We ran HSE06@PBE on cubic aluminum arsenide (+0.5% uniaxial strain along [111]) and found that its calculated energy band gap is 2.1 eV. As measured, unstrained AlAs (zincblende, F-43m) has a band gap of 2.15 eV (298 K). We ran GW (G0W0@PBE) on rocksalt rubidium iodide (at 1 GPa) and found that its calculated energy band gap is 6.1 eV. Experiment gives RbI (rocksalt, Fm-3m) at ambient pressure a band gap of 6.1 eV.